Calculated properties

## DyFeB₄ (space group #55)
r2SCAN results
elastic shear modulus: 192 GPa
elastic modulus (E): 437 GPa
Poisson's ratio: 0.13
mass per unit volume: 7.59 g/cm³
inverse volume compressibility: 197 GPa
A^U: 0.13

## TiZn2Ga (space group P4/mmm)
r2SCAN results
elastic shear modulus: 78.0 GPa
elastic modulus (E): 192 GPa
Poisson's ratio: 0.23
mass per unit volume: 7.04 g/cm³
inverse volume compressibility: 118 GPa
A^U: 0.10

## Cu5Au2Si (space group I4/mmm)
r2SCAN results
elastic shear modulus: 34.7 GPa
elastic modulus (E): 97.0 GPa
Poisson's ratio: 0.40
mass per unit volume: 11.7 g/cm³
inverse volume compressibility: 160 GPa
A^U: 8.3

## HfCuAuZn (space group #216)
r2SCAN results
elastic shear modulus: 26.5 GPa
elastic modulus (E): 75.0 GPa
Poisson's ratio: 0.42
mass per unit volume: 13.1 g/cm³
inverse volume compressibility: 150 GPa
A^U: 5.3

## KBrO₃ (space group #160)
r2SCAN results
elastic shear modulus: 14.7 GPa
elastic modulus (E): 36.2 GPa
Poisson's ratio: 0.23
mass per unit volume: 3.28 g/cm³
inverse volume compressibility: 21.0 GPa
A^U: 0.89
observed: density 3270 kg/m³ (291 K), bulk modulus 18.8 GPa (powder, high-pressure X-ray diffraction)

## formic acid (CH₂O₂) (space group #33)
r2SCAN+rVV10 results
elastic shear modulus: 7.8 GPa
elastic modulus (E): 19.7 GPa
Poisson's ratio: 0.26
mass per unit volume: 1.69 g/cm³
inverse volume compressibility: 13.2 GPa
A^U: 1.5

## Sr₃GaO (space group #221)
r2SCAN+rVV10 results
elastic shear modulus: 30.6 GPa
elastic modulus (E): 74.8 GPa
Poisson's ratio: 0.22
mass per unit volume: 4.37 g/cm³
inverse volume compressibility: 45.1 GPa
A^U: 0.13

## Mn₃Pd₄Pt (space group #65)
r2SCAN results
elastic shear modulus: 66.6 GPa
elastic modulus (E): 175 GPa
Poisson's ratio: 0.31
mass per unit volume: 11 g/cm³
inverse volume compressibility: 157 GPa
A^U: 0.96

## spinel ZnSc₂O₄
r2SCAN results
elastic shear modulus: 80.2 GPa
elastic modulus (E): 207 GPa
Poisson's ratio: 0.29
mass per unit volume: 4.38 g/cm³
inverse volume compressibility: 165 GPa
A^U: 0.22

## double perovskite Ca₃TeO₆
r2SCAN results
elastic shear modulus: 68.8 GPa
elastic modulus (E): 175 GPa
Poisson's ratio: 0.27
mass per unit volume: 4.40 g/cm³
inverse volume compressibility: 125 GPa
A^U: 0.22

## Ba₆SrCa₈ (space group #148)
r2SCAN results
elastic shear modulus: 4.8 GPa
elastic modulus (E): 12.6 GPa
Poisson's ratio: 0.32
mass per unit volume: 2.59 g/cm³
inverse volume compressibility: 11.7 GPa
A^U: 3.8

## La₆Bi₃Sb₂Se (space group #12)
r2SCAN+rVV10 results
elastic shear modulus: 33.1 GPa
elastic modulus (E): 83.3 GPa
Poisson's ratio: 0.26
mass per unit volume: 7.16 g/cm³
inverse volume compressibility: 57.6 GPa
A^U: 1.6